First-principles data

Ti3N4 (space group R-3m), on the lattice of Hf3N4 / PBEsol / theoretical energy gap: 0.00 eV; vs experimental value: unstrained Ti3N4 (phase not stated): optical gap = 0.93 eV
V4CrW (space group P2/m) / HSE06 / theoretical energy gap: 0.00 eV
Ga4NAs2Sb (space group I-42m) / HSE06 / theoretical energy gap: 0.99 eV
MoSnO2 (space group C2/m) / LDA+U / theoretical energy gap: 0.00 eV
Sc2Al2BiSb (space group I4mm) / r2SCAN / theoretical energy gap: 0.00 eV
AuAs (space group P4/nmm), on the lattice of InAs / r²SCAN+rVV10 / theoretical energy gap: 0.00 eV
CsAg2F3 (space group Immm) / LDA (remark: doubtful: the gap is so narrow that the bands may be crossed or inverted) / theoretical energy gap: 0.11 eV
Cu2SnS3 (space group Imm2), +1% biaxial strain in the (001) plane / HISS (remark: doubtful) / theoretical energy gap: 1.12 eV
Pb5SnTe6 (space group C2/m) / HSE06 / theoretical energy gap: 0.92 eV
HfAuGa (space group F-43m) / LMBJ / theoretical energy gap: 0.66 eV
LaVO4 (space group Pban) / DD-r²SCANH / theoretical energy gap: 4.59 eV; vs experimental value: LaVO4 (monoclinic monazite, P21/c): band gap = 3.5 eV (powder)
SrNiSi (space group P4/nmm) / HSE06 / theoretical energy gap: 0.00 eV
Ge5SSe3Te (space group R3m) / GW (G₀W₀@r²SCAN) / theoretical energy gap: 0.32 eV
Co3Si (space group Pm-3m) / r²SCAN+SOC / theoretical energy gap: 0.00 eV; vs experimental value: Co3Si (phase not stated): band gap = 0 eV (metallic, no gap)
BaSr3SbBr5 (space group Imm2), -2.4% biaxial strain in the (010) plane / DSH / theoretical energy gap: 2.74 eV
Hf2ZrS4Te2 (space group P3m1), at 1 GPa / r2SCAN / theoretical energy gap: 0.00 eV
RuIrCuAl3 (space group P2/m) / HSE06 / theoretical energy gap: 0.00 eV
rhombohedral BaTiO3 (space group R3m), at 16 GPa / GW (G₀W₀@PBE) / theoretical energy gap: 3.36 eV; vs experimental value: BaTiO3 (perovskite, P4mm) at ambient pressure: band gap = 3.3 eV (approximate)
CdInPS (space group R3m), +1.2% uniaxial strain along [0001] / HSE06 / theoretical energy gap: 1.49 eV
ordered Sr0.75Ca0.25O (space group P-43m) / PBEsol / theoretical energy gap: 2.46 eV
Ca4Po3Te (space group Pm-3m) / PBEsol / theoretical energy gap: 1.25 eV
BaPtWO6 (space group P312) / HISS / theoretical energy gap: 4.07 eV
CaLaPd2As2 (space group P-3m1), +3.6% uniaxial strain along [11-20], other dimensions held / HSE12s+SOC / theoretical energy gap: 0.00 eV
HgMg3S2Te2 (space group R3m) / vdW-DF3-opt2 / theoretical energy gap: 0.17 eV
AlGa5N6 (space group R3) / HSE06 / theoretical energy gap: 3.59 eV
Ag3H2F (space group Immm), at 1.5 GPa / HSE06 / theoretical energy gap: 0.00 eV
B1 ZnO, -0.75% biaxial strain in the (110) plane / TASK / theoretical energy gap: 2.34 eV; vs experimental value: unstrained ZnO (hexagonal, P63mc): band gap = 3.35 eV
ScTaAl4 (space group F-43m) / SCAN / theoretical energy gap: 0.00 eV
ordered Cd0.5Zn0.5Te (space group Pmm2), -2% biaxial strain in the (001) plane / PBEsol / theoretical energy gap: 0.83 eV
alpha-PbO2-type MgH2, started as Pca21 / r2SCAN / theoretical energy gap: 4.28 eV
V5Pd (space group Cmmm), at 4.5 GPa / HSE06 / theoretical energy gap: 0.00 eV
SnSi4C (space group Imm2), at 8 GPa / PBEsol / theoretical energy gap: 0.00 eV